Computed values

Formula, Symmetry, System, experiment, Method, Remark, Result
Re4S2SeTe5, P3m1, -, -, rev-vdW-DF2, -, density 9.630 g/cm³; mean distance to the nearest neighbour 2.586 Å; lattice constant a 3.343 Å; mean distance from the Re site to its 6 nearest neighbours 2.630 Å
Sc2InAlN4, R3m, +1.5% (0001) biaxial strain, -, PBEsol, -, lattice constant a 3.180 Å; lattice constant c 30.37 Å; density 5.390 g/cm³; mean distance to the nearest neighbour 2.204 Å; shortest distance from Sc to its first shell of neighbours 2.223 Å; longest distance from Sc to its first shell of neighbours 2.250 Å
La2HgGeO6, P4/mmm, -, -, PBEsol, -, density 7.925 g/cm³; mean distance to the nearest neighbour 2.123 Å; lattice constant a 4.080 Å; lattice constant c 8.146 Å; mean distance from the Hg site to its 6 nearest neighbours 2.130 Å
ordered AlAs0.75P0.25, P-43m, -, -, PBE, -, mean electron effective mass 0.31 m_e
Si2CGe, Pmn21, +1.5% (001) biaxial strain, -, PET-MAD-S 1.6 (machine-learned potential), -, "energy relative to the unstrained cell 6.211 meV/atom; mean in-plane stress, positive in tension 4.351 GPa"
NiAs-type MgTe, P63/mmc, -1% (10-10) biaxial strain, unstrained MgTe (P63mc): volume = 33.00 Å³/atom (diffraction), SevenNet-l3i5+D3(BJ) (machine-learned potential), -, volume 25.2 Å³/atom
ordered In0.25Al0.75P, Amm2, -, -, PBE, -, computed band gap 1.43 eV
Th2Tl, I4/mcm, -, -, PBEsol, -, lowest optical phonon at the zone centre (negative if imaginary) 49.53 cm⁻¹
GeSi2C2, R3m, -0.8% (0001) biaxial strain, -, GFN1-xTB (tight binding), -, computed band gap 0.00 eV
ReMn5Pt2, Amm2, uniaxial strain ∥ [001]: -1.6%, -, PBEsol, -, "density of states within about 0.2 eV of the Fermi level 0.551 states/eV per atom; energy relative to the unstrained cell 4.269 meV/atom; uniaxial stress, positive in tension -6.841 GPa"
Mo2SSe3, -, sheet, -, rev-vdW-DF2, without LO-TO splitting, highest zone-center phonon frequency 406 cm-1
BaCaTi2O6, P4/mmm, on the lattice of BaSrTi2O6, -, LDA, -, mean electron effective mass 0.56 m_e
Ag2TaNbO6, R-3, -, -, PBEsol, -, hole mass (harmonic mean over directions) 1.625 m_e; shear modulus (Hill average) 68.65 GPa; Young's modulus (Hill average) 184.4 GPa; elastic constant C11 302.0 GPa; elastic constant C12 130.3 GPa
β-MoGe2, I4/mmm, +1% (001) biaxial strain, -, PBE, without LO-TO splitting, highest zone-center phonon frequency 255 cm-1
HgTiNSb, P3m1, pressurized to 2 GPa, -, r2SCAN, -, computed band gap 0.00 eV
CdBeZn2Se2Te2, Cmm2, -, -, HSE06@PBE, -, computed band gap 1.99 eV
In4Te2SeS, Cm, -, -, r2SCAN, -, hole mass (harmonic mean over directions) 0.239 m_e
HfTiSi2O8, Immm, -, -, r2SCAN, -, volume 9.6 Å³/atom
trigonal Te, P3121, "ε = +3% along [1-100], all other strain components zero", unstrained Te (P3121): band gap = 0.33 eV, PBE+D3(BJ), doubtful: the gap is so narrow that the bands may be crossed or inverted, computed band gap 0.04 eV
MnSe, F-43m, spins alternating (001) planes, -, PBE, -, largest spin moment on one atom 3.760 μB
SrPbS3, R3m, -, -, PBEsol, -, formation energy -0.81 eV/atom
Mg2LaNbO6, Fm-3m, -, -, HSE06@PBE, "doubtful: the step to a band edge, which was taken from another method's bands, may not hold here", computed band gap 1.57 eV
Ti2Sn3O10, Cmmm, applied [001]–[010] shear of +1.5%, -, PBE, -, mean electron effective mass 0.76 m_e
ordered WS1.5Se0.5, P-3m1, -, -, rev-vdW-DF2, -, volume 18.7 Å³/atom